When CaO2 [I41/acd] is calculated with HSE, the calculated lowest direct bandgap is 5.17 eV.
We ran r²SCAN on a (001)-oriented surface of O3 Rb2 Sn2 [Pmmn, orthorhombic] and found that its surface energy per unit area is 0.16 J m⁻².
We ran GGA-PBEsol on a (101)-oriented surface of Ir5 Li3 Ni1 Zn1 [Cm, monoclinic] (non-spin-polarized) and found that its surface energy per unit area is 2.02 J m⁻².
We ran r²SCAN on Ge1 Pa2 Si5 [P4/mmm, tetragonal] and found that its density is 7.96 g/cm3, its formation energy ΔEcp relative to the most competing phases is 52 meV/atom, its cohesive energy is 5.34 eV atom⁻¹ and its total density of states (TDOS) at EF is 0.58 per eV per atom.
When Nb2Ni3RhZn2 [Pn-3m] is calculated with r²SCAN, the enthalpy of formation is -0.27 eV atom⁻¹.
As measured, O3 W1 (P21/c) has a size of the birefringence of 0.42 (single crystal, 298 K, maximum birefringence, modified Chaulnes method) and a refractive index of 2.5 (single crystal, 298 K, mean of principal indices, modified Chaulnes method). When O3 W1 [P2_12_12_1, orthorhombic] is calculated with r2SCAN, of the electrons alone, at long wavelengths, the Δn is 0.314 and the refractive index n is 2.289.
We ran r2SCAN+rVV10 on Cs4 F2 O1 [Cmmm, orthorhombic] (remark: without LO-TO splitting) and found that its highest optical phonon frequency at Γ is 275 cm-1.
When a (201)-oriented surface of Ge1 Hf3 [P4_2/n, tetragonal] is calculated with r²SCAN, the surface energy per unit area is 2.10 J m⁻².
We ran r²SCAN on a (11-20)-oriented surface of Ca2 N4 O1 Sr1 Zn4 [R3m, rhombohedral] and found that its surface energy per unit area is 1.41 J m⁻².
We ran r2SCAN with independent particles and HSE06's gap, at 589 nm on N3 Ta1 Zn2 [Imm2, orthorhombic] (gap: HSE06, wavelength: 589, thickness: 500) and found that its index of refraction at λ = 589 nm (if hν is below the direct bandgap) is 2.58 and its double refraction at 589 nm (if that is longer than the direct-gap wavelength) is 0.141.
When Ca3 Mg6 Si5 [P6_3/m, hexagonal] (carriers: holes, per-atom: 0.1) is calculated with r²SCAN, the superconducting Tc at 0.1 holes/atom (r2SCAN) is 9.4 K, the anisotropic Tc at a doping of 0.1 holes per atom (r2SCAN) is 10.5 K, the EPC constant λ at a p-type doping level of 0.1 holes/atom (r2SCAN) is 0.91 and the r2SCAN logarithmically averaged phonon energy ħω_log at a doping of 0.1 holes per atom is 14.1 meV.
We ran r²SCAN on Ba2 C6 F5 Sr1 [P-6m2, hexagonal] and found that its shear modulus is 48 GPa and its modulus of elasticity in tension is 126 GPa.
When Al2 N4 Sn1 Zn1 [Pc, monoclinic] is calculated with HSE06 with spin-orbit coupling where it matters, at 300 K, the hole density-of-states effective mass (HSE06) is 3.20 mₑ.
We ran r²SCAN on Ge4 Pd1 [Ccce, orthorhombic] (non-spin-polarized) and found that its volume per atom is 17.9 Å3/atom.
We ran r2SCAN+rVV10 on Au1 Bi1 Sb1 [P2_13, cubic] and found that its net magnetization is 0.00 μ_B/atom.
We ran r2SCAN+rVV10 on Ba1 Ni2 [P2_1/m, monoclinic] and found that its density is 5.11 g/cm3, its formation energy ΔEcp relative to the most competing phases is 86 meV/atom, its cohesive energy is 3.93 eV atom⁻¹ and its total density of states (TDOS) at EF is 0.87 per eV per atom.
When Fe2Co3 [I4/mmm] is calculated with GGA-PBEsol, the phonon-limited resistivity along the most conductive direction at 300 K is 2.43 μΩ-cm, the average phonon-limited current spin polarization is 96 %, the magnitude of the mean phonon-limited current spin polarization is 96 % and the largest phonon-limited transport spin polarisation along any direction is 97 %.
When I1 K1 (Fm-3m) is measured, the volume is 43.78 Å³/atom (diffraction). We ran r²SCAN on I1 K1 [P6_3/mmc, hexagonal] and found that its volume per atom is 44.7 Å3/atom.
When B2 In2 Mg3 [R-3m, rhombohedral] (spin-orbit: if heavy) is calculated with phonons alone in r2SCAN, at 300 K, the resistivity due to phonon scattering at 300 K, calculated with the r2SCAN functional and any correction for spin-orbit interaction is 11.02 μΩ-cm and the electron λ_mfp (300 K, r2SCAN, any SOC correction applied) is 11.7 nm.
When a (102)-oriented surface of Be1 P2 Si1 [I-42d, tetragonal] is calculated with r2SCAN+rVV10, the surface energy per unit area is 1.42 J m⁻².
We ran r²SCAN on Ta2FeNi4 [C2/m] and found that its density is 12.36 g/cm3, its formation energy ΔEcp relative to the most competing phases is 63 meV/atom, its cohesive energy is 5.82 eV atom⁻¹ and its total density of states (TDOS) at EF is 0.54 per eV per atom.
When RaBr2 [Fm-3m] is calculated with G0W0@r2SCAN (with r2SCAN's spin-orbit coupling added), the calculated direct bandgap Eg,dir (G0W0 with SOC) is 6.72 eV and the calculated ΔEg (direct minus fundamental, SOC-corrected G0W0) is 0.00 eV.
We ran r²SCAN on Ag1 Au1 I4 Zn1 [I-4, tetragonal] and found that its density is 5.75 g/cm3 and its cohesive energy is 2.19 eV atom⁻¹.
When 2H-CuGaO2 [P63/mmc] is calculated with r²SCAN, the net magnetization is 0.00 μ_B/atom.
When AgZn2InSe4 [I-4] is calculated with r2SCAN+rVV10, the calculated energy gap is 0.86 eV.
We ran HSE on Ca1 Ga2 N2 [R-3m, rhombohedral] and found that its p-type Fermi surface complexity factor calculated with the HSE06 hybrid functional is 2.4, its HSE06 hole effective mass along the lightest direction is 0.16 mₑ, its largest eigenvalue of the HSE06 hole effective mass tensor is 1.70 mₑ, its smallest HSE06-calculated vertical energy distance from the hole band to the next band near the VB edge is 1.14 eV, its assured hole Fermi surface complexity factor (HSE06) is 2.4 and its assured hole density-of-states effective mass (HSE06) is 0.74 mₑ.
We ran r²SCAN on Ba4 F34 Mg11 Pb2 [P-1, triclinic] and found that its net magnetization is 0.00 μ_B/atom.
When ZnCoRhO4 [P4122] is calculated with r²SCAN, the net magnetization is 0.00 μ_B/atom.
When NiMn5N5 [P4/mmm] is calculated with GGA-PBEsol, the maximum local magnetic moment is 2.67 μB, the magnetization is 0.00 T, the abs((N_↑ − N_↓)/(N_↑ + N_↓)) at EF is 0.00 % and the energy change from FM to the most stable non-FM ordering is -43 meV per magnetic atom.
When LuSc6Se8 [P63mc] is calculated with r²SCAN, the volume per atom is 22.0 Å3/atom.
When Zr2ReCN [P4/nmm] is calculated with GGA-PBEsol, the volume per atom is 12.7 Å3/atom.
We ran HSE on O7 Pd1 Ti3 [P2_1/m, monoclinic] and found that its calculated lowest direct bandgap is 3.39 eV, its density is 4.02 g/cm3 and its formation energy ΔEcp relative to the most competing phases is 105 meV/atom.